Compound  Space group  Case  Method  Remark  Result  expt.
trigonal titanium oxide TiO2  P3_221  +1.6% biaxial strain in (0001), no Poisson relaxation  PET-OMAD-S (machine-learned potential)  -  strain energy per atom 4.746 meV/atom; avg. in-plane stress (+ = tension) 2.409 GPa  -
orthorhombic zirconium titanium oxide Zr3TiO8  Pmm2  -  LDA  -  a 3.510 Å; lattice constant b 7.019 Å; c-axis length 5.108 Å; theoretical density 5.931 g/cm³; average nearest-neighbor distance 1.995 Å  -
NbGeO4  Pc  on the lattice of NbZrO4  PBEsol  -  average nearest-neighbor distance 1.946 Å; ⟨dNN⟩ (Ge site, 7-fold coordination) 2.084 Å  -
monoclinic Mo4SSe7  Cm  4 GPa  vdW-DF  -  cell volume per atom 21 Å³ per atom  -
rhombohedral ZnGeN2  R-3m  -  PBE  without LO-TO splitting  highest phonon wavenumber at q = 0 (without LO–TO splitting) 604 cm⁻¹  ZnGeN2 (Pna21): highest zone-centre phonon 785.9 cm⁻¹ (single crystal, polarized micro-Raman)
cubic niobium oxide NbO  Pm-3m  -  PBEsol  -  density of states N(E) averaged over approximately EF ± 0.2 eV 0.385 states/eV per atom  -
rhombohedral AgNaBrI  R3m  -  PBE+D3  doubtful: it includes the strain energy of another functional's geometry  formation energy -1.0 eV/atom  -
orthorhombic copper aluminum germanide Cu6AlGe  Pmm2  +1% biaxial strain parallel to (100)  PBE+D3  -  density of states N(E) averaged over approximately EF ± 0.2 eV 0.272 states/eV per atom  -
monoclinic GeSb2SeTe3  Cm  -1% biaxial strain parallel to (010)  LDA  -  cell volume per atom 28 Å³ per atom  -
hexagonal lead cadmium selenide PbCdSe2  P-6m2  -  LDA  doubtful: it includes the strain energy of another functional's geometry  formation energy -0.2 eV/atom  -
rutile NbO2  P42/mnm  -  PBE  -  density of states N(E) averaged over approximately EF ± 0.2 eV 0.489 states/eV per atom  -
gallium telluride GaTe  -  2D form  HSE06@PBE  -  electron affinity 3.2 eV  -
tetragonal ScB2AlN4  P-42m  -  PBE  -  ε(0) 17  -
TaTi3Si4  Pmmm  -  PBE  -  density of states N(E) averaged over approximately EF ± 0.2 eV 0.557 states/eV per atom  -
tetragonal calcium bismuth tantalum oxide Ca2BiTaO6  I4/m  4 GPa  LDA  -  cell volume per atom 13 Å³ per atom  -
cubic manganese iridium iron nitride Mn6IrFeN2  Fm-3m  +2.4% biaxial strain in (001), no Poisson relaxation  PBE  doubtful  density of states N(E) averaged over approximately EF ± 0.2 eV 0.984 states/eV per atom; spin polarization near EF 15.13 %; maximum local spin moment 2.589 μ_B; strain energy per atom -59.35 meV/atom; avg. in-plane stress (+ = tension) 1.022 GPa  -
rhombohedral indium aluminum antimonide InAlSb2  R3m  +2.25% [1-100]/[0001] shear strain  HSE06@PBE  -  calculated direct band gap 0.747 eV  -
wurtzite AlSb  P6_3mc  -  LDA  -  calculated direct band gap 1.011 eV  AlSb (phase not stated): smallest direct gap 2.3 eV (298 K, at zone centre)
Ga5AlP6  Pm  -3% biaxial strain in the (001) plane  PBEsol  doubtful  me* 0.35 m0  -
tetragonal Cu2MgSr2Bi2O8  I4/mmm  4.5 GPa  PBE+D3  doubtful  density of states N(E) averaged over approximately EF ± 0.4 eV 0.159 states/eV per atom  -
monoclinic calcium magnesium cadmium chloride CaMgCd2Cl8  P2/m  +1.12% [010]/[100] shear strain  PBEsol+D3(BJ)  -  calculated direct band gap 3.667 eV  -
trigonal hafnium tantalum niobium nitride HfTaNb2N4  P3m1  -  LDA  -  density of states N(E) averaged over approximately EF ± 0.2 eV 0.271 states/eV per atom  -
delta-MoN  P6_3mc  +2% biaxial strain parallel to (0001)  rev-vdW-DF2  -  density of states N(E) averaged over approximately EF ± 0.4 eV 0.382 states/eV per atom  -
hexagonal yttrium oxide Y2O3  P6/mmm  using the La2O3 cell parameters  PBE  -  calculated direct band gap 2.041 eV  unstrained Y2O3 (Ia-3): optical gap 5.61 eV (polycrystal, Tauc analysis of the UV absorption edge)